[PBEsol+D3(BJ)] K2Na2STe (P4mm): mean atomic volume = 27.8 Å3/atom
[Stillinger-Weber (force field)] Cd5SSe3Te (R3m), +2.4% uniaxial strain along [11-20]: mean atomic volume = 28.6 Å3/atom
[PBEsol] NaAgYInI6 (R3), -1% biaxial strain in the (0001) plane: mean atomic volume = 37.6 Å3/atom
[HSE06] Mn4Pt4BiSb3 (P-43m): mean atomic volume = 20.6 Å3/atom
[HSE06] PbSi3 (C2/m): mean atomic volume = 24.2 Å3/atom
[optB86b-vdW] fcc Ag: mean atomic volume = 17.1 Å3/atom [measured: volume = 16.87 Å³/atom (diffraction)]
[r2SCAN+rVV10+SOC] Na2LiRhCl6 (R3), +0.8% uniaxial strain along [0001]: mean atomic volume = 22.9 Å3/atom
[HSE06] HgSn4SeTe4 (I4mm): mean atomic volume = 30.7 Å3/atom
[r2SCAN+D3(BJ)] Hf2SSe2Te (Pm): mean atomic volume = 26.4 Å3/atom
[r²SCAN] AlB3PNAs2 (Cm): mean atomic volume = 12.8 Å3/atom
[LDA] Cu2CdGeS4 (I-42m): mean atomic volume = 18.7 Å3/atom [measured: Cu2CdGeS4 (Pmn21): volume = 19.85 Å³/atom (diffraction)]
[PET-MAD-S 1.6 (machine-learned potential)] Zr2MoPd (P4/mmm): mean atomic volume = 18.7 Å3/atom
[PBEsol] ZrHfNiSi3 (Amm2): mean atomic volume = 15.8 Å3/atom
[PBEsol] ordered ZnS0.25Te0.75 (P3m1): mean atomic volume = 25.7 Å3/atom
[HSE06] Cu4SnSiS6 (Cm), -1.2% biaxial strain in the (001) plane: mean atomic volume = 18.8 Å3/atom
[PBEsol] BaCuZnGa2 (I-4m2): mean atomic volume = 20.5 Å3/atom
[r²SCAN] MgCd2AsClI2 (Pm): mean atomic volume = 34.8 Å3/atom
[LC-ωPBE] RbK3Na2P2 (P3m1): mean atomic volume = 30.5 Å3/atom
[r²SCAN] Cs4AuCuAs2 (C2/m), at 6 GPa: mean atomic volume = 29.3 Å3/atom
[r²SCAN] CuO (P42/mmc), +3% biaxial strain in the (100) plane: mean atomic volume = 11.1 Å3/atom [measured: unstrained CuO (C2/c): volume = 10.13 Å³/atom (diffraction)]
[SG4] Cd2GeSiAs4 (I-4), at 1.5 GPa: mean atomic volume = 23.7 Å3/atom
[rVV10] NbS2IBr (P-1): mean atomic volume = 27.0 Å3/atom
[SOGGA] In3AlP2Sb2 (Pmm2): mean atomic volume = 28.0 Å3/atom
[PET-OMAD-S+D3(BJ) (machine-learned potential)] Ca2CdIBr5 (Cm), +1.2% uniaxial strain along [010]: mean atomic volume = 29.9 Å3/atom